DFT results

crystal; system; theory; computed E_gap [eV]; lab value
MgO; -1.5% equibiaxial strain in (001), other strain components zero; HSE; 6.73; unstrained MgO (Fm-3m): band gap 7.8 eV